Crystal & Symmetry & Case & Theory & Remark & Result & expt. \\
\hline
cubic ZrRuFeSn & F-43m & uniaxial strain ε = +0.8% along [110] & DFT (PBEsol) & - & electronic density of states near the Fermi level (within about 0.2 eV) 0.176 states/eV per atom; ⟨v$_{F}$⟩ 2.028 10⁵ m/s; strain energy 0.818 meV per atom; σ$_{uniaxial}$ (tensile > 0) 2.085 GPa & - \\
orthorhombic Sc$_{4}$AsP$_{2}$Te & Cmmm & - & DFT (PBEsol) & - & electronic density of states near the Fermi level (within about 0.2 eV) 0.257 states/eV per atom & - \\
FeIr3 & I4/mmm & - & DFT (r2SCAN) & - & lowest zone-center optical phonon frequency (negative if imaginary) 131.6 cm-1 & - \\
orthorhombic Zn$_{4}$SSe$_{2}$Te & Pmm2 & - & DFT (PBEsol) & doubtful & static dielectric constant κ 10.6 & - \\
orthorhombic CaTi$_{2}$O$_{4}$ & Cmcm & - & SOGGA11 & - & cell volume per atom 11.0 Å3/atom & volume = 10.87 Å³/atom (diffraction) \\
monoclinic In$_{4}$Al$_{2}$AsPSb$_{4}$ & C2 & under 1 GPa pressure & DFT (PBEsol) & - & cell volume per atom 29.3 Å3/atom & - \\
monoclinic K$_{2}$HgSiSSe$_{3}$ & Cm & - & TPSS & - & hole conductivity effective mass (directional harmonic mean) 1.175 mₑ & - \\
NiCu3In2 & P-3m1 & - & DFT (PBEsol) & - & lowest zone-center optical phonon frequency (negative if imaginary) 77.09 cm-1 & - \\
hexagonal TiCu$_{3}$ & P6$_{3}$/mmc & - & DFT (PBEsol) & - & cell volume per atom 12.6 Å3/atom & - \\
Ca2O2Cl3 & C2/m & -3% uniaxial strain along [100], other dimensions held & DFT (PBEsol) & - & electronic density of states near the Fermi level (within about 0.2 eV) 0.613 states/eV per atom; strain energy 2.203 meV per atom; σ$_{uniaxial}$ (tensile > 0) -1.104 GPa & - \\
monoclinic CaNbSbO$_{6}$ & Cm & - & r2SCANh & doubtful: it includes the strain energy of another functional's geometry & ΔH$_{mix}$ relative to CaNb$_{2}$O$_{6}$ (C2/m) and CaSb$_{2}$O$_{6}$ (C2/m) 20.78 meV per atom & - \\
orthorhombic Na$_{2}$AlInH$_{8}$ & Amm2 & - & PBEsol+SOC & - & electron effective mass 0.67 mₑ & - \\
rhombohedral Ag$_{4}$SrAs$_{2}$ & R-3m & - & r2SCAN+SOC & - & formation energy -0.39 eV per atom & - \\
orthorhombic Mo$_{2}$Ru$_{3}$Al & Cmmm & - & hybrid DFT (HSE06) & - & formation energy -0.22 eV per atom & - \\
CaF2-type PtAl$_{2}$ & - & - & DFT (PBEsol) & - & incompressibility 140 GPa & - \\
NiGa2S4 & I-4 & - & r2SCAN+rVV10 & - & net magnetic moment μ 0.29 μB per atom & - \\
triclinic ZnInGaTe$_{3}$S & P1 & - & DFT (PBEsol) & doubtful & hole conductivity effective mass (directional harmonic mean) 0.258 mₑ & - \\
tetragonal Sr$_{4}$Sb$_{2}$O & I4mm & uniaxial strain ε = -1% along [001] & hybrid DFT (HSE06) & - & theoretical direct gap E$_{g}$,dir 1.665 eV & - \\
CdZn3O4 & Pmm2 & - & hybrid DFT (HSE06) & - & theoretical direct gap E$_{g}$,dir 1.855 eV & CdZn3O4 (alloy, P63mc): band gap = 2.46 eV (film, near-band-edge luminescence) \\
hexagonal InGaO$_{3}$ & P6$_{3}$/mmc & +1.5% shear deformation between [0001] and [11-20] & r2SCAN+D4 & - & strain energy 0.826 meV per atom; shear stress 1.544 GPa & - \\
tetragonal Ga$_{3}$B$_{4}$P$_{7}$ & I-4m2 & -3% biaxial strain parallel to (100) & hybrid DFT (HSE06) & - & theoretical direct gap E$_{g}$,dir 0.456 eV; strain energy 27.51 meV per atom; mean biaxial stress (tension positive) -10.21 GPa & - \\
monoclinic Cu$_{2}$SnO$_{2}$ & C2/c & - & r2SCAN+rVV10 & - & electron effective mass 0.31 mₑ & - \\
Ba2GaNbO6 & Fm-3m & +3% biaxial strain in the (111) plane & HISS & - & theoretical direct gap E$_{g}$,dir 5.243 eV & - \\
hexagonal CaHgO$_{2}$ & P6$_{3}$/mmc & - & DFT (r2SCAN) & - & lowest zone-center optical phonon frequency (negative if imaginary) 17.96 cm-1; lattice thermal conductivity at 300 K, averaged over x, y and z 16.95 W/m-K; basal-plane (⊥ c) lattice thermal conductivity at T = 300 K 15.47 W/m-K; lattice thermal conductivity κ$_{L}$ along c at 300 K 19.90 W/m-K; average κ$_{L}$ at 300 K (isotopically pure) 17.28 W/m-K & - \\